DFT results

Q: What does rev-vdW-DF2 give for InBN2 [P3m1]?
A: The DOS within ~0.4 eV of E_F is 0.523 states/eV per atom.

Task: estimate the LDA result for trigonal N3 V2 W1 [P3, trigonal].
Answer: DOS within ~0.4 eV of E_F 0.608 states/eV per atom

Q: What does SevenNet-0 (machine-learned potential) give for rhombohedral Cu7 W6 [R-3m, rhombohedral]?
A: The V/N is 13.2 Å3/atom.

Q: What does r²SCAN give for LiNbO2 [P63/mmc] (-3.6% uniaxial strain along [11-20])?
A: The average electron effective mass is 1.28 m0.

Q: What does HSE06 give for monoclinic O6 Si2 Ti1 [C2, monoclinic] ([001], [010] shear strain component = +5.4%)?
A: The theoretical band gap is 6.07 eV.

Q: What does r2SCANh give for langasite-type Sr3Fe3Si2SbO14 (up-up-down spin configuration)?
A: The largest local magnetic moment (spin contribution) is 3.814 μB and the ΔE vs. the FM-start solution is -15.10 meV per Fe atom.
Measurements on Sr3Fe3Si2SbO14 (P321) find an ordered moment of 4.31 μB (for Fe, 1.8 K, neutron powder diffraction).

Q: What does SOGGA give for tetragonal Cd3 S3 Se1 Sn1 [P4/mmm, tetragonal]?
A: The DOS within ~0.2 eV of E_F is 0.162 states/eV per atom.

Q: What does rVV10 give for triclinic C22H4F8O2 [P-1, triclinic] (at 6 gigapascals)?
A: The V/N is 8.8 Å3/atom.
Experimentally, C22H4F8O2 (P-1) at ambient pressure has a volume of 11.08 Å³/atom (296 K, diffraction).

Q: What does PBEsol give for hexagonal In1 Nb1 Pt1 [P-62m, hexagonal]?
A: The V/N is 17.4 Å3/atom.

Q: What does HSE06 give for hexagonal Au1 B4 Hf1 [P6/mmm, hexagonal]?
A: The V/N is 10.3 Å3/atom.

Q: What does LDA give for monoclinic Ir1 Se4 Sn1 [P2/m, monoclinic] (remark: doubtful: it includes the strain energy of another functional's geometry)?
A: The ΔE_f is -0.36 eV/atom.

Task: estimate the r²SCAN result for TiTa2NiSi4 [Pmm2] (at 3 GPa) (remark: doubtful: it relaxed to a cell whose proportions differ from the given one's by over 8%).
Answer: V/N 14.2 Å3/atom

Q: What does r2SCAN+D3(BJ) give for monoclinic C13H10N4S5 [C2, monoclinic] (at 2 gigapascals) (remark: without LO-TO splitting)?
A: The highest optical phonon frequency at Γ is 3386 cm^-1.

Q: What does PBEsol give for monoclinic Au4 Ba2 Bi1 Ca2 Sb3 [Cm, monoclinic]?
A: The lattice parameter a is 18.77 Å, the lattice parameter b is 4.720 Å, the lattice parameter c is 8.176 Å, the mass density is 8.741 g/cm^3, the mean nearest-neighbour distance is 2.923 Å and the ∠(a, c) of the conventional cell is 115.7 degrees.

Q: What does MACE-MPA-0 (machine-learned potential) give for tetragonal Cu4 Ga1 In1 Mn1 Zn1 [P4/mmm, tetragonal] (remark: doubtful: it relaxed to a cell whose proportions differ from the given one's by over 8%)?
A: The V/N is 14.2 Å3/atom.

Task: estimate the OFR2 result for La2Ru2SnSi [P4mm].
Answer: DOS within ~0.2 eV of E_F 0.840 states/eV per atom

Task: estimate the SevenNet-l3i5 (machine-learned potential) result for trigonal Cd5 Hg1 S3 Se3 [P3m1, trigonal].
Answer: polycrystalline shear modulus in the Voigt-Reuss-Hill approximation 14.36 GPa, E_Hill 39.26 GPa, elastic stiffness constant C11 69.04 GPa, elastic stiffness constant C12 41.85 GPa, elastic stiffness constant C13 35.38 GPa and elastic stiffness constant C33 78.75 GPa

Task: estimate the PET-OMat-S (machine-learned potential) result for orthorhombic Cd1 Cu2 Ge1 Se2 Te2 [Fmm2, orthorhombic] (uniaxial strain ε = -0.8% along [100]).
Answer: E_strained − E_unstrained 0.310 meV/atom and uniaxial stress (tension positive) -0.453 GPa

Q: What does HSE12+SOC give for monoclinic ordered Ta2.5Nb1.5N3 [C2/m, monoclinic]?
A: The V/N is 11.6 Å3/atom.

Q: What does LDA give for cubic Al6 K1 [Pm-3m, cubic]?
A: The V/N is 33.6 Å3/atom.

Task: estimate the r²SCAN result for monoclinic As2 C1 S3 Y6 [C2/m, monoclinic].
Answer: DOS within ~0.4 eV of E_F 0.255 states/eV per atom

Q: What does PBEsol give for rhombohedral Fe3 N8 [R-3m, rhombohedral] (FM configuration)?
A: The lattice parameter a is 6.419 Å, the lattice parameter c is 8.111 Å, the mass density is 4.812 g/cm^3 and the mean nearest-neighbour distance is 1.434 Å.

Task: estimate the OFR2 result for LiC2O2 [C2/m].
Answer: V/N 10.8 Å3/atom

Task: estimate the HISS result for monoclinic Ni1 Pt1 Te10 [C2/m, monoclinic].
Answer: DOS within ~0.4 eV of E_F 0.272 states/eV per atom

Q: What does SCAN give for rock-salt caesium fluoride [Fm-3m, cubic]?
A: The average electron effective mass is 0.41 m0.

Q: What does r2SCAN+rVV10 give for orthorhombic O6 Pt3 Re1 [Cmmm, orthorhombic]?
A: The V/N is 11.3 Å3/atom.

Task: estimate the TM result for SbSeO [I4/mmm].
Answer: ΔE_f -0.78 eV/atom

Q: What does rVV10 give for triclinic C7H6N4O [P-1, triclinic]?
A: The V/N is 10.2 Å3/atom.

Q: What does r²SCAN give for orthorhombic Co1 Mg4 [Ibam, orthorhombic]?
A: The DOS within ~0.2 eV of E_F is 0.377 states/eV per atom, the spin polarization ratio near the Fermi energy is -14.12 % and the largest local magnetic moment (spin contribution) is 1.523 μB.

Q: What does LDA give for orthorhombic Fe2 Mn1 Ni5 [Cmmm, orthorhombic]?
A: The DOS within ~0.2 eV of E_F is 0.990 states/eV per atom, the spin polarization ratio near the Fermi energy is -10.69 % and the largest local magnetic moment (spin contribution) is 2.606 μB.

Q: What does PBEsol give for tetragonal diplatinum silicide (under biaxial strain of +3.6% in the (100) plane)?
A: The theoretical band gap is 0.00 eV.

Q: What does PBEsol give for trigonal Bi2 C1 F2 [P-3m1, trigonal] (in the unit cell of Y2CF2)?
A: The polycrystalline shear modulus in the Voigt-Reuss-Hill approximation is 44.25 GPa, the E_Hill is 122.9 GPa, the elastic stiffness constant C11 is 218.9 GPa, the elastic stiffness constant C12 is 164.3 GPa, the elastic stiffness constant C13 is 156.1 GPa and the elastic stiffness constant C33 is 262.7 GPa.